Calculated properties

## Ba3Se2Te (No. 164)
SOGGA results
elastic-constant Debye temperature T_D: 199.0 K

## Ga2GdSrZn2 (No. 164)
PET-OMat-S (machine-learned potential) results
remark: without LO-TO splitting
highest-frequency Γ mode without LO–TO splitting: 188 1/cm

## Hf2CoN (Cmcm)
PET-OMat-S (machine-learned potential) results
remark: without LO-TO splitting
highest-frequency Γ mode without LO–TO splitting: 498 1/cm

## InN (F-43m), at 2.5 GPa
HSE06 results
volume: 15.2 Å3/atom
measured: InN (P63mc) at ambient pressure: volume 15.39 Å³/atom (diffraction)

## AgBrI2Sr (No. 5)
evGW0@r²SCAN results
calculated VBM–CBM gap: 4.61 eV

## CdGePSb (No. 24)
r²SCAN+rVV10 results
remark: doubtful: the gap is so narrow that the bands may be inverted
m_e*: 0.03 m_e

## Ag2BaS2Se2Si (No. 42)
r²SCAN+D3(BJ) results
enthalpy of formation: -1.02 eV atom⁻¹

## RuCu3Ni2 (P3m1)
HSE06 results
remark: doubtful
volume: 12.3 Å3/atom

## magnesium oxide (MgO) (No. 156), cell parameters taken from ZnO
vdW-DF-cx results
calculated VBM–CBM gap: 3.64 eV
measured: unstrained MgO (Fm-3m): band gap 7.83 eV

## YLuAl6 (P-6m2)
r²SCAN+SOC results
volume: 19.0 Å3/atom

## CaP2Zn2 (No. 164), uniaxially strained by +1.5% along [11-20]
PET-MAD-S 1.6 (machine-learned potential) results
lattice thermal conductivity (κ_xx + κ_yy + κ_zz)/3 at room temperature: 6.019 W/m-K
basal-plane (⊥ c) lattice thermal conductivity at room temperature: 6.622 W/m-K
phonon thermal conductivity along the c-axis at room temperature: 4.816 W/m-K
orientation-averaged phonon thermal conductivity at room temperature for isotopically pure material: 6.243 W/m-K
measured: unstrained CaP2Zn2 (P-3m1): thermal conductivity 3.3 W/(m K) (295 K, experimental lattice thermal conductivity)

## Nb4W5 (No. 12)
r2SCAN results
remark: without LO-TO splitting
highest-frequency Γ mode without LO–TO splitting: 259 1/cm

## silica (SiO2) (No. 82)
PBEsol results
mass per unit volume: 2.057 g/cm^3
mean nearest-neighbor separation: 1.617 Å
unit cell dimension a: 8.780 Å
cell length c: 5.035 Å
average distance from Si to its 4 nearest neighbors: 1.619 Å
measured: SiO2 (amorphous, fused quartz fiber): density 2.2 g/cm³

## Ca6Se8Zr (No. 225), at a pressure of 4 GPa
HSE06 results
volume: 25.3 Å3/atom

## ordered Rb0.5K0.5O (No. 15), uniaxially strained by +2.25% along [001]
LDA results
lowest zone-center optical phonon frequency (negative if imaginary): 71.71 1/cm

## ScTiAu4Al2 (P4/mmm)
LDA results
mean density of states in a window of roughly ±0.2 eV centred on E_F: 0.331 states/eV per atom

## AlAs2Ga2N (No. 8)
LDA results
volume: 17.9 Å3/atom

## AuPt3Ru2V2 (No. 69)
PBEsol results
enthalpy of formation: -0.25 eV atom⁻¹

## CaSnZn (No. 216)
r2SCAN results
calculated VBM–CBM gap: 0.00 eV

## L21 InPt2Sc
TPSS results
mean density of states in a window of roughly ±0.2 eV centred on E_F: 0.450 states/eV per atom
Fermi-surface average of v_F: 7.448 10⁵ m/s

## B4LuY3 (No. 8)
r2SCAN results
volume: 18.0 Å3/atom

## Ga2AlInP4 (Amm2)
r2SCAN results
volume: 21.6 Å3/atom

## Ti2Sn3C5 (R3m)
LDA results
remark: doubtful: it includes the strain energy of another functional's geometry
enthalpy of formation: 0.43 eV atom⁻¹

## As3B4Ga2Sb3 (No. 156)
r2SCAN results
volume: 18.9 Å3/atom

## Ag2Sn3Sr (No. 191)
MS-PBEl results
volume: 26.4 Å3/atom

## NaLi2Ac3Sb3H3 (R3)
r2SCAN results
relative permittivity ε_r (electronic contribution, averaged over directions): 9.918
long-wavelength index of refraction (isotropic average): 3.149

## Cu3Ru (No. 221)
r2SCAN results
bulk resistivity at room temperature: 22.3 μΩ·cm

## CsLi2NaS4Sn2 (No. 8)
LDA results
remark: doubtful: it includes the strain energy of another functional's geometry
enthalpy of formation: -0.97 eV atom⁻¹

## SnTa5 (No. 65)
r²SCAN+SOC results
mean density of states in a window of roughly ±0.2 eV centred on E_F: 0.651 states/eV per atom

## AlLi2O4Sc (No. 121)
PET-OMAD-S (machine-learned potential) results
bulk modulus B_0: 91 GPa

## AlAsB2PSb (No. 8)
vdW-DF-cx results
calculated VBM–CBM gap: 0.28 eV

## SrCaAg4S4 (C2/m), on the lattice of BaCaAg4S4
SCAN results
calculated VBM–CBM gap: 1.07 eV